compound	symmetry	case	method	remark	result	experimental value
monoclinic Ag2CdSnSTe3	Cm	Cm chemical order, 50% hetero-pairs	DFT-LDA	doubtful: it includes the strain energy of another functional's geometry	energy of formation -0.2 eV per atom	-
orthorhombic Zr2N2Te	Immm	-	PET-OMat-S (machine-learned potential)	-	shear modulus (Hill average) 46.05 GPa; Young's modulus (Hill average) 120.4 GPa; Poisson's ratio (Hill average) 0.307; longitudinal speed of sound in a polycrystal 5.406 km/s; transverse speed of sound in a polycrystal 2.850 km/s; elastic Debye temperature 350.7 K	-
tetragonal TaAuGa2	P4/mmm	-	HSE12	-	calculated band gap 0.0 eV	-
tetragonal NbNi8	I4/mmm	-	r²SCAN	-	density of states within about 0.2 eV of the Fermi level 0.991 states/eV per atom; spin polarisation near the Fermi level -59.13 %; largest spin moment on one atom 0.381 μB	-
Au2SiSe3	Cc	-	M05	-	calculated band gap 2.7 eV	-
monoclinic TiTaO4	C2/m	-	PBEsol+DMFT	-	largest lasting moment of a d shell in the paramagnet 0.489 μB; largest instantaneous moment of a d shell 1.308 μB; mass enhancement of the quasiparticles 2.059	-
corundum-type Ti2O3	R-3c	-	MS2	-	calculated band gap 0.0 eV	band gap = 0.1 eV (α, approximate value)
Ag7Cu	Fmmm	-	GGA-PBEsol	-	calculated band gap 0.0 eV	-
Zn3GeS4	Pmm2	-	r2SCAN+rVV10	-	volume 21 Å³ per atom	-
orthorhombic Mg2PdO3	Immm	-	mBEEF	-	density of states within about 0.2 eV of the Fermi level 0.577 states/eV per atom	-
orthorhombic TaCo2B4	Immm	-	GGA-PBEsol	-	volume 8 Å³ per atom	-
tetragonal WRu5Al4	P4/mmm	-	r²SCAN	-	density 9.722 g/cm³; mean distance to the nearest neighbour 2.587 Å; lattice constant a 3.002 Å; lattice constant c 15.11 Å; mean distance from the W site to its 8 nearest neighbours 2.645 Å	-
monoclinic C6H4S4	P21/c	at 6 gigapascals	HSE06+D3(BJ)	-	calculated smallest direct gap 1.559 eV; hole mass (harmonic mean over directions) 1.361 m_e	-
Ni3CuAl2	P3m1	-	EAM (force field)	doubtful: it relaxed to a cell whose proportions differ from the given one's by over 8%	volume 13 Å³ per atom	-
monoclinic Fe9Ge	C2/m	uniaxial strain ∥ [001]: +1.6%	MACE-MPA-0 (machine-learned potential)	-	volume 12 Å³ per atom	-
tetragonal Hf5Bi4	I4/m	-	HSE	-	energy of formation -0.2 eV per atom	-
hexagonal Zr3Ti3GaBi2	P-62m	+1.6% biaxial strain parallel to (0001)	vdW-DF3-opt2	-	density of states within about 0.2 eV of the Fermi level 0.430 states/eV per atom	-
tetragonal CuTaF6	P42/mcm	-	GGA-PBEsol	doubtful	hole mass (harmonic mean over directions) 3.767 m_e	-
tetragonal Hf2CuAs4	P-4m2	-	r²SCAN	-	volume 18 Å³ per atom	-
tetragonal In4GaN5	I-4	-	r2SCAN0	-	calculated smallest direct gap 1.775 eV	Ga0.2In0.8N (alloy, P63mc): band gap = 0.98 eV (film, 10 K, photoluminescence)
monoclinic ZnSb2O6	C2/m	at 15 gigapascals	GGA-PBEsol	doubtful	hole mass (harmonic mean over directions) 1.169 m_e	-
zinc blende GaN	F-43m	-	CAM-B3LYP	-	volume 11 Å³ per atom	GaN (P63mc): volume = 11.52 Å³/atom (diffraction)
rhombohedral Fe3Ni	R-3m	-	vdW-DF-cx	-	energy of formation 0.0 eV per atom	-
tetragonal Ta3Mo5	P4/mmm	-	PET-OMAD-S (machine-learned potential)	without LO-TO splitting	top optical phonon 265 cm⁻¹	-